Simulation summary

With GGA-PBEsol, we obtain for anti-NiAs-type NbN (optimized from the NiAs prototype) a transverse elastic wave velocity in the polycrystal of 4.830 km s⁻¹ and a Θ_D (elastic) of 726.7 K. In the lab, NbN (hexagonal epsilon-NbN, P63/mmc) shows a transverse speed of sound of 4.91 km/s (ceramic, 300 K, ultrasonic interferometry). In the lab, NbN (phase not stated) shows a Debye temperature of 309 K.
Calculations on GaAlPBi in P1 with PET-OMat-S (machine-learned potential) yield a transverse elastic wave velocity in the polycrystal of 2.281 km s⁻¹ and a Θ_D (elastic) of 252.8 K.
With MACE-MPA-0+D3(BJ) (machine-learned potential), we obtain for NaLiS2 in P-3m1 a transverse elastic wave velocity in the polycrystal of 2.316 km s⁻¹ and a Θ_D (elastic) of 293.2 K.
Calculations on ThGa in Cmcm with GGA-PBEsol yield a transverse elastic wave velocity in the polycrystal of 2.091 km s⁻¹ and a Θ_D (elastic) of 238.0 K.
With PET-OMAD-S (machine-learned potential), we obtain for ordered Cd0.2Hg0.2Zn0.6Te in Cc a transverse elastic wave velocity in the polycrystal of 1.705 km s⁻¹ and a Θ_D (elastic) of 182.1 K.
With GFN1-xTB (tight binding), we obtain for Ti2VCN2 in C2/m (chemically ordered, C2/m) a transverse elastic wave velocity in the polycrystal of 4.366 km s⁻¹ and a Θ_D (elastic) of 705.3 K.
Calculations on MgAg in Pm-3m (at the lattice parameters of YAg) with GGA-PBEsol (remark: doubtful) yield a transverse elastic wave velocity in the polycrystal of 1.582 km s⁻¹.
With GGA-PBE, we obtain for CsGeClI2 in Pmmm a transverse elastic wave velocity in the polycrystal of 1.479 km s⁻¹ and a Θ_D (elastic) of 144.4 K.